Crystal	Space group	Theory	Remark	Mean atomic volume [Å^3/atom]	lab value
In$_{4}$AsP$_{3}$	P$\bar{4}$3m	GFN1-xTB (tight binding)	-	26.9	-
Ti2Mo2CN	Imm2	DFT-PBEsol	-	12.2	-
Pd$_{2}$Al	Pnma	EAM (force field)	doubtful: it relaxed to a cell whose proportions differ from the given one's by over 8%	15.3	-
Ba$_{3}$CaZr$_{4}$O$_{12}$	P$\bar{4}$2m	DFT-PBEsol	-	14.2	-
RbSbF6	R-3	r2SCAN+D3(BJ)-ATM	-	15.7	-
rock-salt ScAs	Fm-3m	DFT-PBEsol	-	19.8	volume 20.39 Å³/atom (diffraction)
Ge (germanium)	P6$_{3}$/mmc	DFT-PBEsol	-	18.5	Ge (Fd-3m): volume 22.64 Å³/atom (298 K, diffraction)
KFe$_{2}$As$_{2}$	I4/mmm	PET-OMat-S (machine-learned potential)	-	20.0	-
MoNbAs2	P-3m1	PET-MAD-S 1.6 (machine-learned potential)	-	16.9	-
FeCoMn2	F-43m	DFT-PBE	-	11.4	-
AlBAs2	R3m	DFT-PBE	-	18.7	-
YF3	Pnma	DFT-PBE	-	12.8	volume 11.96 Å³/atom (diffraction)
Li2TaNbO6	R3	DFT-r2SCAN	-	10.5	-
MgCdHg$_{3}$S$_{5}$	Imm2	r2SCAN+D4	-	24.9	-
GeSi$_{2}$	C2/m	PET-OMAD-S (machine-learned potential)	-	20.8	-
Ta$_{3}$Zr$_{3}$Sn$_{2}$	Pmm2	PET-MAD-S 1.6 (machine-learned potential)	-	20.3	-